Calculated properties

formula & symmetry & functional & V/N [Å3/atom] & experimental value \\
\hline
CdCu$_2$I$_4$ & I-42m & optB86b-vdW & 32.2 & - \\
BaZnO2 & Cmcm & r²SCAN & 15.5 & BaZnO2 (P3121): volume 17.00 Å³/atom (diffraction) \\
O$_5$OsSr & P4/nmm & r²SCAN+rVV10 & 14.9 & - \\
Cu$_4$RhY & F-43m & r²SCAN & 14.1 & - \\
MnO$_7$V$_2$ & C2 & r²SCAN+U & 12.4 & - \\
PtRuSn$_2$Ta$_2$ & P-4m2 & GGA-PBE & 20.2 & - \\
Cu$_3$Se$_2$TaTe$_2$ & Cmm2 & r²SCAN+D4 & 24.1 & - \\
CSc$_2$Sn MAX phase & - & r²SCAN & 18.2 & - \\
Rh$_2$ScTe$_4$ & C2/m & r²SCAN & 24.8 & - \\
NdPt3Si & P4mm & r²SCAN & 18.3 & - \\
CaH$_2$O$_2$ & Pnma & r²SCAN+rVV10 & 9.7 & CaH2O2 (P-3m1): volume 10.96 Å³/atom (diffraction) \\
RaAgAs & P63/mmc & r²SCAN+rVV10 & 29.1 & - \\
Hf$_2$N$_2$O & Iba2 & r²SCAN & 12.7 & - \\
BMgPt$_3$ & P4mm & r²SCAN & 14.8 & - \\
B$_4$IrOs$_3$ & Fmm2 & GGA-PBEsol & 10.3 & - \\
PbTa2O6 & P-31m & r²SCAN & 14.5 & - \\
F$_4$GaTl & Cmcm & r²SCAN+rVV10 & 14.3 & - \\
BrF$_5$Pb$_3$ & R3m & r²SCAN & 19.0 & - \\
O$_3$Sb$_2$ & Pccn & r²SCAN & 17.1 & volume 16.56 Å³/atom (diffraction) \\
Li$_6$PdRb$_2$ & P-3m1 & r²SCAN & 31.8 & - \\
Hf$_4$NaP$_5$ & I4/m & r²SCAN & 18.4 & - \\
As1 Li1 S4 Sr1 & No. 82 & r²SCAN+rVV10 & 23.2 & - \\
O$_6$UW & P4 & r²SCAN & 15.6 & - \\
AcAs$_4$KRh$_4$ & Cmmm & r²SCAN+rVV10 & 20.1 & - \\